PtAu (R3̄m) was studied in r2SCAN meta-GGA, where its D(E) averaged from about 0.2 eV below to about 0.2 eV above E_F equals 0.519 states/eV per atom, its Fermi-surface average of v_F equals 7.109 10⁵ m/s, its polarization-averaged intraband plasma energy equals 7.081 eV, its basal-plane Drude plasma energy ħω_p equals 7.346 eV, its intraband plasma energy for polarisation parallel to the c axis equals 6.518 eV and its mean ρ_0 × λ over crystal directions equals 8.220 10⁻¹⁶ Ω m².
Within PET-OMAD-S (machine-learned potential), aluminium antimonide (at 6 GPa) is found to have a longitudinal sound velocity v_l (polycrystalline) of 4.928 km/s, a S-wave velocity of the polycrystalline material of 2.397 km/s and an elastic Debye temperature θ_D of 269.0 K. Experimentally, AlSb (F-43m) at ambient pressure has a longitudinal speed of sound of 4.85 km/s (298 K), a transverse speed of sound of 2.84 km/s and a Debye temperature of 292 K (referred to 0 K).
Within DFT-LDA, cadmium dichloride (Pnnm) is found to have a bulk modulus of 45 GPa.
calcium carbodiimide (R3̄m) (+4.5% uniaxial strain along [0001]) was studied in revPBE, where its theoretical E_g equals 3.60 eV.
potassium fluoride (Fm3̄m) (+2% biaxial strain in the (001) plane) was studied in rSCAN, where its theoretical minimum vertical band gap equals 6.686 eV. Experimentally, unstrained KF (Fm-3m) has a band gap of 10.8 eV.
Within DFT (PBE), fluorite-type PtGa₂ is found to have an atomic volume of 18.2 Å³ per atom. When it is measured, the volume is 17.21 Å³/atom (diffraction).
alpha-molybdenum diboride (P6/mmm) was studied in PET-OMat-S (machine-learned potential), where its formation enthalpy equals -0.30 eV per atom. Experiment gives it a formation enthalpy of -96.2 kJ/mol (hexagonal, 298 K).
WRuSi (F4̄3m) was studied in DFT (PBEsol), where its bulk modulus equals 242 GPa.